{"formula": "H4MnO2BrCl", "sg": "Cm", "case": "+1% uniaxial strain parallel to [010]", "xc": "DFT-r2SCAN", "net magnetic moment [μB per atom]": 0.56}
{"formula": "B1 aluminum nitride", "case": "biaxial ε∥ = -3%, (110) plane", "experimental value": "unstrained AlN (P63mc): volume = 10.43 Å³/atom (diffraction)", "xc": "DFT-r2SCAN", "volume [Å³ per atom]": 7.9}
{"formula": "In4Te2SeS", "sg": "P3m1", "case": "(0001) biaxial strain, ε∥ = -4.5%, ε⊥ = 0", "xc": "PBE+D3(BJ)", "remark": "doubtful", "energy relative to the unstrained cell [meV/atom]": 33.23}
{"formula": "GePbCSn", "sg": "P-4m2", "xc": "DFT-PBEsol", "density of states within about 0.2 eV of the Fermi level [states/eV per atom]": 0.218}
{"formula": "tin tungsten oxide SnWO5", "sg": "Cm", "xc": "DFT-PBEsol", "formation energy [eV per atom]": -1.85}
{"formula": "LiAsSe2", "sg": "C2/m", "case": "starting from the C2/m structure", "xc": "DFT-PBEsol", "bulk modulus [GPa]": 31}
{"formula": "CdHgSe2", "sg": "P3m1", "xc": "Stillinger-Weber (force field)", "volume [Å³ per atom]": 27.9}
{"formula": "hafnium titanate", "sg": "P4/mmm", "experimental value": "HfTiO4 (orthorhombic alpha-PbO2 type, disordered, Pbcn): formation enthalpy = -2034 kJ/mol (powder, 298 K, oxide-melt solution calorimetry with tabulated oxide enthalpies)", "xc": "DFT-r2SCAN", "remark": "doubtful: it includes the strain energy of another functional's geometry", "formation energy [eV per atom]": -3.44}
{"formula": "cubic perovskite CaHfO3", "sg": "Pm-3m", "xc": "rVV10", "remark": "doubtful", "hole mass (harmonic mean over directions) [m_e]": 1.287}
{"formula": "tungsten trisulphide", "sg": "Pm-3m", "xc": "PET-MAD-S 1.6 (machine-learned potential)", "bulk modulus [GPa]": 121}
{"formula": "Ga3Sb2As", "sg": "P3m1", "case": "biaxial ε∥ = +0.75%, (0001) plane", "xc": "DFT-PBEsol", "lattice constant a [Å]": 4.260, "lattice constant c [Å]": 10.31, "density [g/cm³]": 5.406, "mean distance to the nearest neighbour [Å]": 2.562, "shortest distance from As to its first shell of neighbours [Å]": 2.468, "longest distance from As to its first shell of neighbours [Å]": 2.564}
{"formula": "W-Mo compound WMo3", "sg": "P2/m", "case": "+3% uniaxial strain parallel to [100]", "xc": "DFT-PBE", "volume [Å³ per atom]": 16.1}
{"formula": "barium cobalt bismuth oxide BaCo2Bi2O8", "sg": "R-3", "xc": "PBE+U", "calculated gap between filled and empty bands at the mesh's k-points, which can be wider than the band gap (0 if under 0.1 eV) [eV]": 0.00}
{"formula": "Hg4PbSiP4", "sg": "Amm2", "case": "at the lattice parameters of Au4PbSiP4", "xc": "DFT-PBE", "calculated band gap [eV]": 0.00}
{"formula": "Mn-Fe compound MnFe7", "sg": "P2/m", "case": "biaxial ε∥ = +2%, (001) plane", "xc": "DFT (LDA)", "density of states within about 0.2 eV of the Fermi level [states/eV per atom]": 1.099, "spin polarisation near the Fermi level [%]": 42.74, "largest spin moment on one atom [μB]": 2.245}
{"formula": "K-Hg compound KHg", "sg": "P-1", "case": "biaxial ε∥ = +1.5%, (001) plane", "experimental value": "KHg (P-1): a = 6.59, b = 6.76, c = 7.06 Å (X-ray diffraction, on the paper's own axes); unstrained KHg (KHg type, triclinic, P-1): density = 5.47 g/cm³", "xc": "DFT-PBEsol", "lattice constant a [Å]": 6.654, "lattice constant b [Å]": 6.790, "lattice constant c [Å]": 6.936, "density [g/cm³]": 5.456, "mean distance to the nearest neighbour [Å]": 3.258, "shortest distance from K to its first shell of neighbours [Å]": 3.496}
{"formula": "In3BP4", "sg": "Pmmm", "xc": "DFT-PBEsol", "density [g/cm³]": 5.261, "mean distance to the nearest neighbour [Å]": 2.530, "lattice constant a [Å]": 3.042, "lattice constant b [Å]": 4.586, "lattice constant c [Å]": 10.84, "mean distance from the B site to its 8 nearest neighbours [Å]": 2.394}
{"formula": "cadmium mercury chloride CdHgCl4", "sg": "C2/m", "xc": "BLYP+D3", "calculated smallest direct gap [eV]": 2.789}
{"formula": "platinum palladium silicide PtPdSi", "sg": "Amm2", "case": "(001) biaxial strain, ε∥ = +1.6%, ε⊥ = 0", "xc": "DFT (LDA)", "density of states within about 0.2 eV of the Fermi level [states/eV per atom]": 0.226}
{"formula": "Ga-Al compound GaAl2", "sg": "P-3m1", "xc": "DFT (LDA)", "density of states within about 0.2 eV of the Fermi level [states/eV per atom]": 0.386, "mean Fermi velocity [10⁵ m/s]": 13.62}
{"formula": "tantalum niobium carbide Ta2NbC3", "sg": "Immm", "case": "shear strain of +5.4% between the [100] and [010] directions", "xc": "DFT-r2SCAN", "density of states within about 0.2 eV of the Fermi level [states/eV per atom]": 0.305}
{"formula": "In3As2Sb", "sg": "Imm2", "xc": "PBE+D3(BJ)", "volume [Å³ per atom]": 30.9}
{"formula": "hafnium tantalum niobium nitride HfTaNb2N4", "sg": "P3m1", "case": "P3m1 ordering, 20% unlike pairs", "xc": "DFT-PBE", "density of states within about 0.4 eV of the Fermi level [states/eV per atom]": 0.245, "energy relative to the P-6m2 order with 40% unlike pairs [meV/atom]": -4.324}
{"formula": "Bi2Te", "sg": "P4/nmm", "xc": "SCAN", "remark": "doubtful: it includes the strain energy of another functional's geometry", "formation energy [eV per atom]": 0.19}